EuSe2 (I4/mcm)
functional: BEEF-vdW
net magnetization: 2.33 μB/atom
observed: saturation moment per atom 2.333 μB (tetragonal, single crystal, in a saturating field, 2 K, isothermal magnetisation)

Eu3Sb4S9 (Pnma)
functional: r2SCANh
computed E_gap: 0.26 eV

GaF3 (R-3c)
functional: r2SCAN
atomic volume: 11.6 Å3/atom
observed: volume 11.77 Å³/atom (293 K, diffraction)

FeB-type YNi
functional: revTPSS
unit-cell edge length a: 7.114 Å
unit-cell parameter b: 4.053 Å
c-axis lattice parameter: 5.454 Å
observed: a = 7.156, b = 4.124, c = 5.515 Å (diffraction, on the paper's own axes)